{"formula": "wurtzite ZnTe", "sg": "P63mc", "case": "Fe substituting for Zn, 25% Fe", "xc": "HSE", "remark": "doubtful: the run may have ended in a false, metastable or unconverged electronic or spin state", "calculated width of the largest electronic gap close to E_F [eV]": 0.312, "calculated occupied-unoccupied gap [eV]": 0.000, "total spin moment per cell [Bohr magnetons]": 3.998, "experiment": "ZnTe (P63mc): band gap 2.3 eV (nanostructure, micro-photoluminescence of single nanowires at room temperature)"}